Simulation summary

FeGe<sub>2</sub> [No. 69]
functional: GGA-PBEsol
volume per atom: 13.7 A^3/atom

TaMo3N4 [P-3m1]
functional: LAK
volume per atom: 10.5 A^3/atom

H<sub>3</sub>AlSe<sub>3</sub> [No. 19]
functional: GGA-PBE
volume per atom: 17.3 A^3/atom

MoNb<sub>2</sub>O<sub>6</sub> [No. 136]
functional: r²SCAN
volume per atom: 11.6 A^3/atom

ScHf3 [P63/mmc], -1.6% uniaxial strain along [0001]
functional: GGA-PBE
volume per atom: 22.5 A^3/atom

HfAl<sub>2</sub>PbO<sub>6</sub> [No. 44]
functional: MACE-MPA-0+D3(BJ) (machine-learned potential)
volume per atom: 10.7 A^3/atom

GaInAsSb [No. 25], under biaxial strain of +2.4% in the (001) plane
functional: PET-MAD-S 1.6 (machine-learned potential)
volume per atom: 29.3 A^3/atom

B<sub>2</sub>NP [No. 160]
functional: DFT-LDA
volume per atom: 8.5 A^3/atom

spinel MgGa2O4 [Fd-3m]
functional: GGA-PBE
volume per atom: 10.8 A^3/atom

Ta2W3 [Fmmm]
functional: GGA-PBEsol
volume per atom: 16.3 A^3/atom

PdMnP<sub>2</sub>O<sub>7</sub> [No. 15]
functional: PBE+U
volume per atom: 14.2 A^3/atom

Ti2WMoSi4 [Pm], +3% biaxial strain in the (001) plane
functional: PET-MAD-S 1.6 (machine-learned potential)
remark: doubtful: it relaxed to a cell whose proportions differ from the given one's by over 8%
volume per atom: 14.7 A^3/atom

ThNi2 [P6/mmm]
functional: DFT-LDA
volume per atom: 17.1 A^3/atom
measured: volume = 17.34 Å³/atom (diffraction)

NbTaNa<sub>2</sub>S<sub>6</sub> [No. 225]
functional: PET-MAD-S 1.6+D3(BJ) (machine-learned potential)
volume per atom: 22.2 A^3/atom

CuPd<sub>2</sub>Li [No. 225]
functional: PET-OMAD-S (machine-learned potential)
volume per atom: 12.9 A^3/atom

NiCoFe [No. 156], uniaxial [0001] strain of -3%
functional: GGA-PBEsol
volume per atom: 10.5 A^3/atom

TiAs [No. 194], uniaxial [1-100] strain of -0.5%
functional: PET-MAD-S 1.6 (machine-learned potential)
volume per atom: 17.3 A^3/atom

Hg<sub>2</sub>SSe [No. 38]
functional: rVV10
volume per atom: 24.8 A^3/atom

GaAl3PSbAs2 [Amm2], +3.6% biaxial strain in the (001) plane
functional: GGA-PBE
volume per atom: 25.2 A^3/atom

MoVTaO<sub>8</sub> [No. 8], under 10 GPa
functional: MACE-MPA-0 (machine-learned potential)
volume per atom: 13.0 A^3/atom

ZrGe<sub>3</sub>O<sub>8</sub> [No. 71]
functional: r²SCAN
volume per atom: 10.3 A^3/atom

HfTi2Nb2N5 [R3m], -1% uniaxial strain along [0001]
functional: MACE-MPA-0 (machine-learned potential)
volume per atom: 10.5 A^3/atom

In<sub>5</sub>SbAs<sub>4</sub> [No. 8]
functional: GGA-PBE
volume per atom: 30.9 A^3/atom

CoNiAl2 [P2/m]
functional: MEAM (force field)
volume per atom: 11.9 A^3/atom

In<sub>2</sub>PAs [No. 115]
functional: RPBE+D3+SOC
volume per atom: 27.7 A^3/atom

CoOs<sub>2</sub>La<sub>2</sub> [No. 64]
functional: GGA-PBE
volume per atom: 21.8 A^3/atom

ZnCdTe<sub>2</sub> [No. 115], uniaxial [100] strain of -1.5%
functional: GGA-PBE
volume per atom: 33.0 A^3/atom

MgAg4Sb2 [R-3m]
functional: GGA-PBE
volume per atom: 21.3 A^3/atom

TaRu3C4 [Cmmm]
functional: GGA-PBE
volume per atom: 10.3 A^3/atom

MoWS<sub>2</sub>Se<sub>2</sub> [No. 187], under biaxial strain of +1% in the (0001) plane
functional: GFN1-xTB (tight binding)
volume per atom: 18.5 A^3/atom

Hf4MoN5 [R-3m]
functional: GGA-PBEsol
volume per atom: 11.0 A^3/atom

Pd<sub>5</sub>MgP [No. 123]
functional: LAK
volume per atom: 16.1 A^3/atom